DFT results

DFT (r2SCAN) gives Cs4BiSb3 [No. 2] a shear modulus G of 4 GPa and an elastic modulus (E) of 12 GPa. DFT (r2SCAN) gives BePo [No. 186] a shear modulus G of 34 GPa and an elastic modulus (E) of 84 GPa. r²SCAN+rVV10 predicts that MgZn3Sb4 [Pc] has a shear modulus G of 28 GPa and an elastic modulus (E) of 72 GPa. DFT (r2SCAN) gives ZnAlON [No. 29] a shear modulus G of 82 GPa and an elastic modulus (E) of 213 GPa. r²SCAN+rVV10 gives Ba2CdAsP [No. 36] a shear modulus G of 25 GPa and an elastic modulus (E) of 62 GPa. DFT (r2SCAN) predicts that Ta2AlC MAX phase [No. 194] has a shear modulus G of 129 GPa and an elastic modulus (E) of 321 GPa. In experiments on Ta2AlC (P63/mmc), the shear modulus is 121 GPa (211 MAX phase) and the Young's modulus is 292 GPa (polycrystal, experiment). DFT-LDA gives Pd3Bi2 [No. 187] a shear modulus G of 12 GPa and an elastic modulus (E) of 36 GPa. DFT (PBEsol) gives Ba4CdSb3O12 [Im-3m] a shear modulus G of 73 GPa and an elastic modulus (E) of 186 GPa. r²SCAN+rVV10 gives SbOF [P21/c] a shear modulus G of 15 GPa and an elastic modulus (E) of 39 GPa. DFT (r2SCAN) predicts that PrNiC2 [No. 38] has a shear modulus G of 91 GPa and an elastic modulus (E) of 228 GPa. DFT (r2SCAN) gives CsAgCuTaTe4 [Ama2] a shear modulus G of 6 GPa and an elastic modulus (E) of 17 GPa. DFT (r2SCAN) gives ThZr6Ni7In3PbBi3 [No. 146] a shear modulus G of 66 GPa and an elastic modulus (E) of 166 GPa. DFT (r2SCAN) predicts that Ti3N5 [No. 87] has a shear modulus G of 91 GPa and an elastic modulus (E) of 231 GPa. DFT (PBEsol) gives LiPd3H4 [No. 55] a shear modulus G of 35 GPa and an elastic modulus (E) of 95 GPa. DFT (r2SCAN) predicts that Hf3O3N2 [Cmcm] has a shear modulus G of 83 GPa and an elastic modulus (E) of 218 GPa. DFT (r2SCAN) predicts that CdZn3Mn4S8 [No. 1] has a shear modulus G of 22 GPa and an elastic modulus (E) of 61 GPa.